compound, space group, system, theory, V/N [Å^3/atom], observed
Bi2KBr7, P-1, -, HSEsol, 38.5, -
Sr4LiB3N6, Im-3m, -, r²SCAN, 14.7, volume 14.80 Å³/atom (diffraction)
Mg2Tl3F7, I4/mmm, -, r²SCAN, 15.2, -
LiOH, Ama2, -, r2SCAN+D4, 7.6, LiOH (P4/nmm): volume 9.08 Å³/atom (diffraction)
BeLiCl3, C2/m, -, r2SCAN0, 20.8, -
NiCu3N, Pm-3m, -, r²SCAN, 10.8, -
Li2SiF6, R3, -, r²SCAN, 9.9, -
MgCN2, R-3m, -, HSE, 10.9, -
Cs2S2O7, C2, -, r²SCAN, 20.9, -
VScF6, Fm-3m, -, r2SCAN+U, 15.4, -
TiMgB, P6_3/mmc, no spin, r²SCAN, 14.5, -
VSr3O4F, I4/mcm, -, GGA-PBE, 15.1, -
CdBa2H6, I4/mmm, -, HSE, 14.9, -
La3Mg4Cd4, R-3m, -, r²SCAN, 26.5, -
Co3OCl4, I2_12_12_1, -, r2SCAN+U, 24.4, -
TcCeSi2, P2_1/m, -, GGA-PBE, 18.7, -